tetragonal Al2 Se1 Si1 (space group I-42d, no. 122) by DFT-HSE06 => volume 23.4 Å3/atom
rhombohedral Re3 Sc2 Ta1 (space group R-3m, no. 166) by DFT-r2SCAN => volume 17.9 Å3/atom
Zr2NbSi2 (space group P4/mbm) by DFT-r2SCAN => volume 17.8 Å3/atom
CuSi (space group Cmcm) by DFT-r2SCAN => volume 13.8 Å3/atom
orthorhombic ordered Bi2Se1.5S1.5 (space group Pmc21, no. 26) by r2SCAN+rVV10 => volume 26.6 Å3/atom
monoclinic Co1 Ge1 O6 Te1 (space group Cm, no. 8) by r2SCAN+U => volume 10.4 Å3/atom
B2 CuBe by DFT-r2SCAN => volume 9.6 Å3/atom [expt.: volume = 9.82 Å³/atom (diffraction)]
tetragonal Ba2 Ge1 N2 (space group P42/mbc, no. 135) by DFT-r2SCAN => volume 22.2 Å3/atom
Mg3P2 (space group Ia-3) by DFT-r2SCAN => volume 21.7 Å3/atom [expt.: volume = 21.65 Å³/atom (diffraction)]
monoclinic O8 Si3 Sr2 (space group P21/c, no. 14) by DFT-r2SCAN => volume 14.2 Å3/atom
tetragonal Al1 Cd2 Cu1 Te4 (space group I-42m, no. 121) by r2SCAN+rVV10 => volume 30.6 Å3/atom
Mg2HfV2O6 (space group Pnma) by r2SCAN+U => volume 10.8 Å3/atom